DFT results

Compound & Space group & Case & Functional & Magnetic moment [Bohr magnetons per atom] & observed \\
\hline
rhombohedral double perovskite Ba₂LaIrO₆ & - & biaxially strained by +2.4% in the (0001) plane & revPBE & 0.20 & - \\
La₃V₃Tl₂C₂ & P4̄m2, tetragonal & - & PBEsol & 0.55 & - \\
ferrite (iron) & - & biaxially strained by +2% in the (001) plane & r2SCAN & 2.63 & unstrained Fe (Im-3m): saturation moment per atom = 2.22 μB (from saturation magnetisation) \\
Fe3Ge & Fm-3m & - & PBEsol & 1.37 & saturation moment per atom = 1.323 μB (saturation magnetisation) \\
IrRuCo2 & P4/mmm & on the lattice of TaRuCo2 & LDA (VWN) & 0.46 & - \\
YNi₄Ge₂ & P4₂/mnm, tetragonal & - & PBE & 0.00 & - \\
vanadium disulfide (VS₂) & - & two-dimensional structure, keeping the WS₂ lattice & HSE06 & 0.33 & - \\
iron(II) titanate (FeTiO₃) & R3c, rhombohedral & - & PBEsol & 0.00 & - \\